{"formula": "Sn₅S₃SeTe", "sg": "R3m, rhombohedral", "xc": "r2SCAN", "ρ [g/cm³]": 5.495, "average nearest-neighbor distance [Å]": 2.853, "cell parameter a [Å]": 4.204, "c [Å]": 53.08, "Sn-site bond length averaged over the 6 nearest neighbours [Å]": 3.014}
{"formula": "C₅H₇I₂N₅", "sg": "Pnma, orthorhombic", "xc": "HSE06+D3", "ρ [g/cm³]": 2.504, "average nearest-neighbor distance [Å]": 1.248, "cell parameter a [Å]": 13.83, "unit-cell parameter b [Å]": 7.136, "c [Å]": 10.51, "average distance from the I site to its first coordination shell [Å]": 2.431}
{"formula": "SrP", "sg": "P63/mmc", "case": "started as wurtzite", "xc": "r2SCAN", "ρ [g/cm³]": 2.673, "average nearest-neighbor distance [Å]": 3.039, "cell parameter a [Å]": 5.291, "c [Å]": 6.078, "minimum distance from Sr to any other atom [Å]": 3.039}
{"formula": "Ba₂CdP₂", "sg": "Cmc2₁, orthorhombic", "xc": "r2SCAN", "ρ [g/cm³]": 4.844, "average nearest-neighbor distance [Å]": 2.886, "cell parameter a [Å]": 4.496, "unit-cell parameter b [Å]": 17.10, "c [Å]": 8.010, "Cd-site bond length averaged over the 4 nearest neighbours [Å]": 2.762, "lab value": "a = 4.473 Å (single crystal, 200 K, single-crystal X-ray diffraction, on the paper's own axes)"}
{"formula": "In₃AlP₂Sb₂", "sg": "Cm, monoclinic", "xc": "r2SCAN", "ρ [g/cm³]": 4.911, "average nearest-neighbor distance [Å]": 2.564, "cell parameter a [Å]": 14.39, "unit-cell parameter b [Å]": 4.304, "c [Å]": 7.509, "conventional unit cell angle β [deg]": 100.2}
{"formula": "Mn₃CdGe₂", "sg": "P6/mmm, hexagonal", "xc": "PBEsol", "ρ [g/cm³]": 7.406, "average nearest-neighbor distance [Å]": 2.489, "cell parameter a [Å]": 5.368, "c [Å]": 3.796, "Cd-site bond length averaged over the 6 nearest neighbours [Å]": 2.684}
{"formula": "V₃Cr₂", "sg": "R3̄m, rhombohedral", "xc": "r2SCAN", "ρ [g/cm³]": 6.895, "average nearest-neighbor distance [Å]": 2.464, "cell parameter a [Å]": 4.044, "c [Å]": 13.10, "Cr-site bond length averaged over the 8 nearest neighbours [Å]": 2.500}
{"formula": "BaCeFe₂O₆", "sg": "P4/mmm, tetragonal", "xc": "PBEsol", "remark": "doubtful", "ρ [g/cm³]": 7.241, "average nearest-neighbor distance [Å]": 2.051, "cell parameter a [Å]": 3.830, "c [Å]": 7.585, "Fe-site bond length averaged over the 6 nearest neighbours [Å]": 1.914}
{"formula": "ScCo₂Sn", "sg": "Pm3̄m, cubic", "xc": "PBEsol", "ρ [g/cm³]": 7.994, "average nearest-neighbor distance [Å]": 2.655, "cell parameter a [Å]": 6.161}
{"formula": "CsGeBr₃ (caesium germanium bromide)", "sg": "P4/mmm, tetragonal", "xc": "r2SCAN", "ρ [g/cm³]": 4.330, "average nearest-neighbor distance [Å]": 3.002, "cell parameter a [Å]": 5.540, "c [Å]": 5.564, "Ge-site bond length averaged over the 6 nearest neighbours [Å]": 2.774}
{"formula": "Nb₈Ni₃Pd", "sg": "C2/m, monoclinic", "xc": "r2SCAN", "ρ [g/cm³]": 9.007, "average nearest-neighbor distance [Å]": 2.645, "cell parameter a [Å]": 8.441, "unit-cell parameter b [Å]": 7.123, "c [Å]": 6.633, "conventional unit cell angle β [deg]": 108.5}
{"formula": "SrCu₃Ge₄O₁₂", "sg": "Im3̄, cubic", "xc": "r2SCAN", "ρ [g/cm³]": 6.569, "average nearest-neighbor distance [Å]": 1.957, "cell parameter a [Å]": 7.272, "Ge-site bond length averaged over the 6 nearest neighbours [Å]": 1.915}
{"formula": "RuNi₃Cu₃", "sg": "I4mm, tetragonal", "xc": "PBEsol", "ρ [g/cm³]": 9.834, "average nearest-neighbor distance [Å]": 2.468, "cell parameter a [Å]": 2.499, "c [Å]": 25.30, "Ru-site bond length averaged over the 12 nearest neighbours [Å]": 2.600}
{"formula": "Sc₃Pt₄Zn₂", "sg": "C2/m, monoclinic", "xc": "r2SCAN", "ρ [g/cm³]": 11.40, "average nearest-neighbor distance [Å]": 2.623, "cell parameter a [Å]": 7.833, "unit-cell parameter b [Å]": 4.653, "c [Å]": 8.508, "conventional unit cell angle β [deg]": 100.7}
{"formula": "C₆H₁₀Cl₄N₄Pd", "sg": "P1̄, triclinic", "xc": "r²SCAN+D3(BJ)", "ρ [g/cm³]": 2.093, "average nearest-neighbor distance [Å]": 1.276, "cell parameter a [Å]": 6.944, "unit-cell parameter b [Å]": 7.094, "c [Å]": 7.123, "Pd-site bond length averaged over the 4 nearest neighbours [Å]": 2.315}
{"formula": "Ba₂NCl", "sg": "R3̄m, rhombohedral", "xc": "r2SCAN", "ρ [g/cm³]": 4.851, "average nearest-neighbor distance [Å]": 2.923, "cell parameter a [Å]": 4.100, "c [Å]": 22.86, "Ba-site bond length averaged over the 3 nearest neighbours [Å]": 2.788}